First-principles data

r²SCAN+rVV10 predicts that Tl2AgCuTe2 (Pmn21) has a ΔH_f of -0.2 eV per atom.
r2SCAN meta-GGA predicts that ScZrTe2 (No. 194) has a magnetization M of 0.0 μB per atom.
r2SCAN meta-GGA predicts that Li2CuBN2 (No. 164) has a magnetization M of 0.0 μB per atom.
r²SCAN+rVV10 predicts that EuB2O3F2 (No. 150) has a ΔH_f of -3.2 eV per atom.
r2SCAN meta-GGA predicts that Na2NiO2 (No. 71) (spin-unpolarized) has an average volume per atom of 12 Å³/atom. When Na2NiO2 (Cmc21) is measured, the volume is 11.84 Å³/atom (diffraction).
DD-r²SCANH predicts that Si3ON3H (No. 6) has an E_g^dir − E_g (DD-r2SCANH) of 0.04 eV.
r²SCAN+rVV10 gives Cs2HgCdCl6 (No. 225) a magnetization M of 0.0 μB per atom.
r2SCAN meta-GGA predicts that KMoF4 (No. 5) has an average volume per atom of 17 Å³/atom.